Calculated properties

GaInN$_{2}$ (No. 115), +4.5% strain applied along the [001] axis; GFN1-xTB (tight binding) (remark: without LO-TO splitting); top optical phonon 435 cm⁻¹
BN (P-6m2); DFT (LDA); shear modulus (Hill average) 105.3 GPa; Young's modulus (Hill average) 257.5 GPa; Poisson's ratio (Hill average) 0.223 [experimental value: BN (cubic, F-43m): shear modulus = 409 GPa (isotropic average), Poisson's ratio = 0.15; BN (h-BN, P63/mmc): Young's modulus = 84 GPa (ceramic, 298 K)]
Bi$_{2}$Ag$_{3}$SbS$_{6}$ (No. 164); DFT-PBE (remark: without LO-TO splitting); top optical phonon 240 cm⁻¹
Mo$_{4}$SeTe$_{7}$ (No. 156); HSE06@PBE; calculated smallest direct gap 1.052 eV
MnWP$_{2}$Br$_{2}$ (No. 187); rev-vdW-DF2; energy of formation -0.3 eV per atom
MgLiF$_{3}$ (No. 221); DFT-PBE; energy of formation -3.0 eV per atom
hexagonal CdTe, +0.5% (0001) biaxial strain; DFT-PBEsol; lattice constant a 4.608 Å; lattice constant c 7.491 Å; density 5.786 g/cm³; mean distance to the nearest neighbour 2.818 Å; shortest distance from Te to its first shell of neighbours 2.818 Å; longest distance from Te to its first shell of neighbours 2.818 Å [experimental value: unstrained CdTe (P63mc): a = 4.57, c = 7.47 Å; unstrained CdTe (wurtzite, P63mc): density = 5.9 g/cm³ (300 K)]
NiAgCaP$_{2}$ (No. 119); DFT-PBEsol; density 5.592 g/cm³; mean distance to the nearest neighbour 2.469 Å; lattice constant a 4.034 Å; lattice constant c 9.803 Å; mean distance from the Ca site to its 16 nearest neighbours 3.117 Å
HgCdBr$_{4}$ (No. 115); PBEsol+D3(BJ); energy of formation -0.9 eV per atom
CoSi (No. 194); DFT (LDA); density of states within about 0.2 eV of the Fermi level 0.486 states/eV per atom; mean Fermi velocity 5.488 10⁵ m/s
rhombohedral BiFeO3 (R3c), at 8 GPa; MACE-MPA-0 (machine-learned potential); volume 12 Å³ per atom [experimental value: BiFeO3 (R3c) at ambient pressure: volume = 12.36 Å³/atom (296 K, diffraction)]
AlGaSb$_{2}$ (No. 115), pressure: 1 GPa; DFT-PBEsol; calculated smallest direct gap 0.394 eV
TiO$_{2}$-II (No. 60), -0.8% strain applied along the [001] axis; MACE-MPA-0 (machine-learned potential); energy relative to the unstrained cell 0.508 meV/atom; uniaxial stress, positive in tension -1.926 GPa
SnGeSi$_{4}$ (No. 44), -1.5% (001) biaxial strain; GFN1-xTB (tight binding); lowest optical phonon at the zone centre (negative if imaginary) 48.33 cm⁻¹
CdSbTe$_{3}$ (No. 12); RPBE+D3 (remark: doubtful: it includes the strain energy of another functional's geometry); energy of formation -0.1 eV per atom
In$_{2}$SnSe$_{4}$ (No. 119), at the lattice parameters of SnAs$_{2}$Se$_{4}$; DFT (r2SCAN); calculated band gap 0.0 eV
Zn$_{3}$Hg$_{3}$SeTe$_{5}$ (No. 156), +1% (0001) biaxial strain; DFT (r2SCAN); energy relative to the unstrained cell 1.517 meV/atom; mean in-plane stress, positive in tension 0.808 GPa
In$_{4}$BaSi$_{3}$ (No. 123); DFT-PBE; energy of formation 0.0 eV per atom
rock-salt TiN (Fm-3m), +1.5% biaxial strain in the (001) plane, other dimensions held; DFT (LDA); calculated band gap 0.0 eV [experimental value: unstrained TiN (rock-salt (B1), Fm-3m): band gap = 0 eV (a metal, no gap)]
CdZn3O4 (P-4m2); PET-OMat-S (machine-learned potential); shear modulus (Hill average) 32.93 GPa; Young's modulus (Hill average) 90.36 GPa; elastic constant C11 177.8 GPa; elastic constant C12 66.16 GPa; elastic constant C13 107.2 GPa; elastic constant C33 143.2 GPa
cubic ReO$_{3}$ (No. 221), -1% strain applied along the [001] axis; DFT-PBE; volume 13 Å³ per atom [experimental value: unstrained ReO3 (Pm-3m): volume = 13.02 Å³/atom (diffraction)]
cubic perovskite PbKBr$_{3}$ (No. 221); revPBE+D3(BJ); energy of formation -1.4 eV per atom
Hf$_{2}$WSiO$_{8}$ (No. 3); CHGNet 0.3.0 (machine-learned potential); shear modulus (Hill average) 59.52 GPa; Young's modulus (Hill average) 162.1 GPa; Poisson's ratio (Hill average) 0.362; longitudinal speed of sound in a polycrystal 5.651 km/s; transverse speed of sound in a polycrystal 2.629 km/s; elastic Debye temperature 394.0 K
FeRuBi$_{2}$O$_{6}$ (No. 146), -1.5% strain applied along the [0001] axis; SevenNet-l3i5 (machine-learned potential); volume 13 Å³ per atom
hexagonal GaInO$_{3}$, +1.5% strain applied along the [0001] axis; PBE0@PBE; calculated smallest direct gap 4.035 eV [experimental value: unstrained GaInO3 (β-Ga2O3 type, C2/m): band gap = 3.3 eV (approximate)]
3R-WS$_{2}$ (No. 160), pressure: 1 GPa; HSE06@PBE; calculated band gap 1.3 eV [experimental value: WS2 (3R, R3m) at ambient pressure: optical gap = 2.07 eV]
Au$_{2}$RbBr$_{3}$ (No. 63); PBE+D3; mean electron mass 0.44 electron masses
Al3NAs2 (P3m1); DFT (LDA); energy of formation -0.5 eV per atom
CuAu-I ordered GaInAs$_{2}$ (No. 115); DFT-PBEsol (remark: doubtful); elastic constant C13 50.63 GPa; elastic constant C33 94.07 GPa; elastic constant C44 41.72 GPa
InTlClBr (No. 99), +1% strain applied along the [001] axis; PBE0; calculated smallest direct gap 3.127 eV
SnBiSbTe4, sheet; DFT (LDA); electron affinity 4.7 eV
Zn$_{3}$Se$_{2}$S (No. 36); DFT (r2SCAN); density 4.929 g/cm³; mean distance to the nearest neighbour 2.377 Å; lattice constant a 11.81 Å; lattice constant b 6.816 Å; lattice constant c 6.463 Å; mean distance from the Se site to its 4 nearest neighbours 2.453 Å